DFT results

We ran DFT (r2SCAN) on SrPb$_2$Se$_3$ [C2/m] and found that its volume per atom is 30.1 Å^3/atom.
We ran DFT (r2SCAN) on Zn incorporated on the Ti sublattice in L12 TiCo$_3$ (substitution level 1/8) (remark: doubtful) and found that its DOS within ~0.4 eV of E$_F$ is 0.748 states/eV per atom, its near-E$_F$ spin polarization is -84.06 %, its cell spin magnetic moment is 24.27 μ_B and its maximum atom-resolved spin moment is 1.418 μ_B.
When the (11-20) surface of SrPtSb [P-6m2] (9.0 Å film) is calculated with DFT (r2SCAN), the electron work function is 3.82 eV.
When Cu$_2$GaAlS$_4$ [I$\bar{4}$2m] is calculated with DFT-PBEsol, the calculated widest band gap in the vicinity of the Fermi level is 0.886 eV and the calculated occupied-unoccupied gap is 0.886 eV.
When a neutral Zr-on-Y antisite defect in Y$_4$ZrN$_5$ [I4/m] (30 atoms per supercell, pure elements as reference) is calculated with MACE-MPA-0 (machine-learned potential), the E$_f$ is 0.14 eV.
We ran BEEF-vdW on an ultrathin sheet of 2H-NbTe$_2$ [P6$_3$/mmc] (1 layer thick) and found that its cleavage energy E$_{cl}$ is 0.29 J/m2.
When RuAg2S2F4 [C2/m] is calculated with r²SCAN+rVV10, the enthalpy of formation is -1.13 eV atom⁻¹.
When AgNCO [P2$_1$/m] is calculated with DFT (r2SCAN), the effective mass of electrons is 1.62 m_e.
When a PdAuIn(11$\bar{2}$0) slab [R$\bar{3}$m] (film 8.8 angstroms in thickness) is calculated with DFT (LDA), the DOS within ~0.2 eV of E$_F$ is 0.352 states/eV per atom.
We ran r²SCAN+D3(BJ)-ATM on ScIn$_2$N$_3$ [P$\bar{3}$m1] and found that its effective mass of electrons is 0.18 m_e.
We ran DFT-PBEsol on Pb incorporated on the Tl sublattice (site 1 of 2) in NaTl$_2$BiI$_6$ [R3] (x_Pb = 25%) and found that its cell spin magnetic moment is 1 μ_B and its maximum atom-resolved spin moment is 0.351 μ_B.
When Zr$_3$TiSe$_8$ [R$\bar{3}$m] is calculated with rVV10, the softest optical mode frequency at q = 0 (negative if unstable) is -67.55 cm⁻¹.
Measurements on PtZn (P4/mmm) find a volume of 14.40 Å³/atom (diffraction). We ran HSE12s on PtZn [Pmmn] and found that its volume per atom is 14.6 Å^3/atom.
We ran DFT-PBEsol on a neutral O vacancy (next to 1 Pt and 2 Sn) in a sheet of SnPt2O6 (27-atom cell) (remark: doubtful) and found that its electron affinity χ is 5.46 eV.
We ran OFR2 on the (100) surface of SrCu2AsSb [P4/nmm] (8.8 Å film) and found that its calculated band gap is 0.00 eV.
We ran SevenNet-l3i5 (machine-learned potential) on Ag incorporated on the Rh sublattice in ScHfRhZn [F$\bar{4}$3m] (substitution level 1/8) and found that its energy of substitution is 1.75 eV.